First-principles data

ScCoNi (Imma) by r²SCAN -> heat of formation -0.35 eV/atom
tetragonal La2O2Se (I4/mmm, tetragonal) by r²SCAN -> volume per atom 20.7 Å³/atom; vs experiment: La2O2Se (P-3m1): volume 20.44 Å³/atom (diffraction)
Pb2OS (P4/nmm) by r2SCAN with spin-orbit coupling -> spin splitting at the top of the valence band with the r2SCAN meta-GGA 0.000 meV, Rashba parameter at the VBM (r2SCAN) 0.00 eV Å, spin splitting at the bottom of the conduction band with the r2SCAN meta-GGA 0.000 meV, r²SCAN conduction-band-edge Rashba constant 0.00 eV Å, valley splitting at the valence band maximum (r2SCAN) 0.000 meV
orthorhombic Ba3Cl2MgS3 (Pnma, orthorhombic) by r2SCAN+rVV10 -> net spin moment 0.00 Bohr magnetons per atom
MoP (P-6m2), (10-10) surface by r²SCAN -> surface energy per unit area 2.29 J m-2
4H-SiC crystal grown in hydrogen (10^−1 bar, 1350 °C, anion share 1) with Al incorporated at 10^20.08 cm⁻³ by VASP (PBEsol) (remark: hydrogen from H2 or its compound with the anion, whichever gives it the lower chemical potential) -> log10 of the hole concentration in cm⁻³ 19.53, acceptor ionisation energy 0.160 eV, log10 of the number of compensating elementary charges per cm³ 15.61, supersaturation of the dopant 0.207 eV
diffused junction in Si (N_P = 5×10²⁰ cm⁻³ in a 29 nm starting layer, substrate N_Ga = 3×10¹⁷ cm⁻³, T_anneal = 1250 °C, t_anneal = 0.0033 s) by r2SCAN solubility by mass action in a pair-diffusion simulation -> active dopant concentration at zero depth 32.3 10¹⁹ cm⁻³
rhombohedral ClGdO (R-3m, rhombohedral) by r2SCAN+rVV10 -> heat of formation -3.42 eV/atom; vs experiment: ClGdO (tetragonal, P4/nmm): formation enthalpy -983.7 kJ/mol (298 K)
cubic Ir3Th (Pm-3m, cubic) by GGA-PBE -> heat of formation -0.57 eV/atom
tetragonal Li2Nb8Pt2Rh7 (I4/mmm, tetragonal) by r²SCAN -> mass density 10.53 g/cm³, E_hull (compound itself excluded from the hull) 39 meV atom⁻¹, energy of cohesion 5.96 eV/atom, DOS at E_F 0.73 per eV per atom
monoclinic Al2Cu2S3Se (Pm, monoclinic) by HSE -> computed energy band gap 2.77 eV
monoclinic F6Pb2Pd (C2/m, monoclinic) by r²SCAN -> net spin moment 0.00 Bohr magnetons per atom
Zr3Si4Te2 (I4/mmm), (001) surface by r²SCAN -> electron work function 4.71 eV
orthorhombic B2SiTa2 (Cmcm, orthorhombic), without spin polarization by r2SCAN+rVV10 -> volume per atom 12.1 Å³/atom
hexagonal LaMg3P3 (P63/mmc, hexagonal) by r²SCAN -> net spin moment 0.00 Bohr magnetons per atom
hexagonal HLaTe (10-12) surface (P63/mmc, hexagonal) by r2SCAN+rVV10 -> surface energy per unit area 0.90 J m-2
LaUS2 (R-3m) by r²SCAN -> net spin moment 0.76 Bohr magnetons per atom
orthorhombic N7Ti6 (Cmmm, orthorhombic) by r²SCAN -> mass density 4.30 g/cm³, energy of cohesion 6.40 eV/atom, DOS at E_F 0.271 per eV per atom
rooseveltite (AsBiO4) by r²SCAN -> hole self-trapping energy 0.52 eV, separation between the STH level and the top of the valence band 1.82 eV
orthorhombic Cd2O6PSb (Cmc21, orthorhombic) by HSE -> computed smallest valence-to-conduction band separation at the same k-point 3.87 eV, mass density 5.61 g/cm³
strained Ga3InAs4 with ε = +1.35% by GGA-PBEsol -> energy above the parent binary compounds 17.3 meV atom⁻¹
trigonal Ag2Cl6Te (P-31m, trigonal), H_i center by the study of a defect (r2SCAN+rVV10, against HSE06's band edges, with one trapped carrier's self-interaction removed) -> defect formation enthalpy at mid-gap E_F under the growth conditions most favourable to the defect 1.18 eV
4H-SiC, doped with 10^18.35 cm⁻³ Al, grown at 2150 °C with anion share 1 by VASP (PBEsol with hybrid band edges) -> log10 of the hole concentration in cm⁻³ 16.12, acceptor ionisation energy 0.354 eV, log10 of the number of compensating elementary charges per cm³ 14.98, supersaturation of the dopant -1.50 eV
LaCoAl4 (Pmma) by r²SCAN -> heat of formation -0.50 eV/atom